First-principles data

We ran PBE+D3(BJ) on NbSn₃Se₈ (space group P6̄m2) and found that its mass density is 6.395 g/cm3, its mean nearest-neighbour distance is 2.738 angstrom, its cell length a is 3.713 angstrom, its c-axis lattice parameter is 23.50 angstrom and its average Sn-site bond length (6 nearest neighbors) is 2.769 angstrom.
We ran r2SCAN+rVV10 on C15 TaV2 (space group Fd-3m) and found that its electronic density of states near the Fermi level (within about 0.2 eV) is 1.259 states/eV per atom.
We ran PBE on MnCrGa₂ (space group Fm3̄m) and found that its net spin moment is 1.11 Bohr magnetons per atom.
When VSe₄ (space group C2/c) is calculated with r²SCAN (remark: doubtful: it includes the strain energy of another functional's geometry), the E_form is -0.47 eV per atom.
We ran revPBE on Ga2AlAs3 (space group Imm2) and found that its mh* (harmonic average over directions) is 0.145 mₑ.
We ran PBEsol on In₃GaP₄ (space group Amm2) (biaxial ε∥ = -1.5%, (001) plane) and found that its calculated bandgap energy is 0.55 eV. Measurements on In0.75Ga0.25P (P63mc) find a band gap of 1.6 eV (nanostructure, 10 K, photoluminescence assigned to band-to-band emission).
When Zr₃Ge₃N₈ (space group R3) is calculated with PBEsol (remark: doubtful), the E_form is -0.71 eV per atom.
We ran LDA on κ-Fe₃AlC and found that its net spin moment is 0.61 Bohr magnetons per atom.